Calculated properties

HSE06 run on RbAuI4O12 (C2) finished: calculated Eg = 3.74 eV [expt.: band gap 2.5 eV]
r2SCAN run on bismuth titanate (I4/mmm), under 2.5 GPa pressure finished: ΔV/V0 = -1.726 %
LDA run on C7H8O2Te (P-1) finished: conduction-band effective mass = 2.20 m0
LAK run on Ni2GeSi (P21) finished: electronic DOS in a window of about ±0.2 eV centered on the Fermi energy = 0.344 states/eV per atom
rSCAN run on Mg2Be4Se3Te3 (P3m1), same cell size and shape as Cd2Be4Se3Te3 finished: calculated direct band gap = 1.688 eV
r2SCAN+D3(BJ) run on InSb5Te9 (P3m1) finished: volume = 32.5 Å3/atom
CAM-B3LYP run on CaY2O4 (Fd-3m) finished: calculated direct band gap = 9.025 eV, VRH shear modulus G = 53.82 GPa, E_Hill = 140.7 GPa, elastic stiffness coefficient c11 = 173.5 GPa, elastic stiffness coefficient c12 = 95.43 GPa, elastic stiffness coefficient c44 = 66.73 GPa
PBEsol run on TiZr2Cu (P4mm) finished: electronic DOS in a window of about ±0.2 eV centered on the Fermi energy = 0.782 states/eV per atom, avg. Fermi velocity vF = 2.329 10⁵ m/s
PET-OMat-S (machine-learned potential) run on CaTlInPbI6 (R3) finished: elastic stiffness coefficient c44 = 6.71 GPa, νH = 0.377, polycrystalline longitudinal sound velocity = 2.054 km s⁻¹, transverse elastic wave velocity in the polycrystal = 0.912 km s⁻¹, θD^el = 85.30 K
PBEsol run on Zr2CoNi (Amm2), -1% [001] uniaxial strain finished: electronic DOS in a window of about ±0.2 eV centered on the Fermi energy = 0.831 states/eV per atom, avg. Fermi velocity vF = 3.107 10⁵ m/s, strain energy = 0.332 meV/atom, stress along the uniaxial loading direction (positive for tension) = -0.687 GPa
PBEsol+SOC run on FeNiF6 (R-3) finished: net magnetization = 0.75 μ_B/atom
MS2 run on Mg2RuH6 (Fm-3m), under 6 GPa pressure (remark: doubtful) finished: hole effective mass mh* harmonically averaged over directions = 7.487 m0
SCAN+rVV10 run on Co3NiCu2 (P4mm), +1% biaxial strain in the (001) plane finished: electronic DOS in a window of about ±0.2 eV centered on the Fermi energy = 0.630 states/eV per atom, spin polarization near EF = -56.03 %, maximum local spin moment = 1.898 μB
r2SCAN run on Mg2ZnSb2 (P3m1) finished: elastic stiffness coefficient c33 = 87.60 GPa, elastic stiffness coefficient c44 = 13.57 GPa, νH = 0.312, polycrystalline longitudinal sound velocity = 4.016 km s⁻¹, transverse elastic wave velocity in the polycrystal = 2.099 km s⁻¹, θD^el = 240.2 K
HSE06+D3(BJ) run on HfTi2S2Se4 (P3m1) (remark: doubtful: it includes the strain energy of another functional's geometry) finished: heat of formation = -1.44 eV atom⁻¹
HSE06+D3 run on C5H3I2N (Fmm2), -0.75% [100] uniaxial strain finished: calculated Eg = 4.14 eV
PBEsol run on Mg6Pt2Ag (P-3m1) (remark: without LO-TO splitting) finished: highest optical phonon frequency at Γ = 317 cm-1
r2SCAN run on HfNiSi3 (P2/m), biaxially strained by +1.6% in the (100) plane finished: unit-cell edge length a = 3.839 angstrom, unit cell dimension b = 3.827 angstrom, unit-cell edge length c = 10.41 angstrom, ρ_calc = 7.114 g/cc, avg. NN distance rNN = 2.329 angstrom, shortest Ni–X distance (X in the first shell) = 2.167 angstrom
PET-OMat-S+D3(BJ) (machine-learned potential) run on Sc4C3 (I-43d), biaxially strained by +1% in the (001) plane finished: strain energy = 1.481 meV/atom, mean in-plane stress σ∥ (positive = tensile) = 1.572 GPa
HSE06 run on TlHCl2 (P21/m) finished: calculated Eg = 4.42 eV
WC run on SnCd5S3TeSe2 (Cm) finished: calculated Eg = 0.00 eV
HSE06 run on lithium orthotantalate (Pmn21), under 5 GPa pressure finished: unit-cell edge length a = 6.822 angstrom, unit cell dimension b = 5.824 angstrom, unit-cell edge length c = 4.029 angstrom, ρ_calc = 5.514 g/cc, avg. NN distance rNN = 1.908 angstrom, shortest Ta–X distance (X in the first shell) = 1.860 angstrom
MACE-MPA-0 (machine-learned potential) run on Co3Al2 (R-3m) finished: volume = 12.7 Å3/atom
r2SCAN+rVV10 run on C10H6Cl2AuI4N2 (P-1), biaxially strained by -2% in the (001) plane finished: electronic DOS in a window of about ±0.4 eV centered on the Fermi energy = 0.112 states/eV per atom
PBEsol run on LaCoSb2 (P4/nmm) finished: volume = 23.4 Å3/atom
GAM run on RuFeO3 (R3c) (remark: doubtful: the cell isn't fully relaxed) finished: electronic DOS in a window of about ±0.2 eV centered on the Fermi energy = 0.491 states/eV per atom, spin polarization near EF = -85.35 %, maximum local spin moment = 3.864 μB
PBEsol run on Sn8GePb7 (P-4) finished: volume = 36.8 Å3/atom
LDA run on Ge2SSe (Pmc21) (remark: doubtful: it relaxed to a cell whose proportions differ from the given one's by over 8%) finished: hole effective mass mh* harmonically averaged over directions = 0.332 m0
r2SCAN run on y-yttrium pyrosilicate, +6.75% shear deformation between [001] and [010] finished: calculated Eg = 5.91 eV
PBEsol run on cubic nickel diphosphide finished: volume = 13.1 Å3/atom [expt.: NiP2 (C2/c): volume 14.59 Å³/atom (diffraction)]
SevenNet-l3i5 (machine-learned potential) run on Nb2SbO7F (Cmmm), biaxially strained by +3% in the (001) plane finished: volume = 13.2 Å3/atom
PBEsol run on NiAuSn2 (P21/m) finished: ρ_calc = 10.96 g/cc, avg. NN distance rNN = 2.648 angstrom, unit-cell edge length a = 5.889 angstrom, unit cell dimension b = 3.572 angstrom, unit-cell edge length c = 7.401 angstrom, lattice angle β of the conventional cell = 106.3 deg